Computed values

DFT-LDA gives AlB2N2P [I-4m2] (remark: doubtful: it includes the strain energy of another functional's geometry) a formation energy per atom of -0.84 eV per atom. PET-OMat-S (machine-learned potential) gives the Ag-Ni-Au-Sn compound AgNi2Au2Sn [Imm2] an average volume per atom of 17.0 Å^3/atom. DFT-LDA predicts that Pb2Sn2S3Te [Pmmm] has an ω_max(Γ) of the simulation cell of 221.2 cm⁻¹. DFT (PBEsol) gives TiNbAlN (titanium niobium aluminum nitride) [P-6m2] a formation energy per atom of -1.08 eV per atom. PET-OMat-S (machine-learned potential) predicts that SrZn2SnSi (strontium zinc tin silicide) [I4mm] has a min. optical phonon freq. at Γ (imag. as negative) of -47.57 cm⁻¹. HSE03 predicts that Rb3CuI2 (rubidium copper iodide) [Immm] (remark: doubtful) has an electron band mass of 0.70 m_0. PET-OMat-S (machine-learned potential) predicts that BeZnSi2SbP3 [P1] has a G_VRH of 51.36 GPa, a polycrystalline Young's modulus (Hill) of 125.7 GPa, an ω_max(Γ) of the simulation cell of 541.8 cm⁻¹, a BeZnSi2P4–BeZnSi2Sb4 mixing energy (I-4 endmembers as reference) of 45.87 meV/atom, a ν (Hill average) of 0.224 and a speed of sound (longitudinal, polycrystalline) of 6.335 km/s. PET-OMAD-S (machine-learned potential) predicts that delta′-dititanium nitride ((100) plane strained biaxially by -3%) has an average volume per atom of 11.8 Å^3/atom. When unstrained Ti2N (I41/amd) is measured, the volume is 12.58 Å³/atom (diffraction). DFT (PBEsol) gives MgYScHfO6 [R3] ((0001) plane strained biaxially by -1.2%) (remark: without LO-TO splitting) a highest phonon wavenumber at q = 0 (without LO–TO splitting) of 673 cm⁻¹. HSE06 hybrid DFT predicts that the Zn-Sc-In compound ZnSc2In [Pmmm] has a density of states within about 0.2 eV of the Fermi energy of 0.464 states/eV per atom, a mean Fermi speed of 4.375 10⁵ m/s, a G_VRH of 44.58 GPa, a polycrystalline Young's modulus (Hill) of 111.8 GPa, a ν (Hill average) of 0.254 and a speed of sound (longitudinal, polycrystalline) of 4.974 km/s. WC predicts that Pd6GeSi2 [P-62m] has an average volume per atom of 14.3 Å^3/atom. DFT-LDA gives Rb2CsIrO6 (rubidium cesium iridium oxide) [Fm-3m] an average volume per atom of 18.8 Å^3/atom. DFT-LDA predicts that MgCdHgMnO4 [Cm] (constrained to the MgCdHgZnO4 lattice) has a net magnetic moment μ of 0.58 Bohr magnetons per atom. DFT (PBEsol) gives AgSb3S6 [C2/m] a theoretical VBM–CBM gap of 0.00 eV. RPA@r2SCAN gives the Pd-In compound PdIn2 [P4/mmm] a formation energy per atom of -0.42 eV per atom. r2SCAN meta-GGA gives MnV3P2 [I4mm] an average volume per atom of 12.9 Å^3/atom.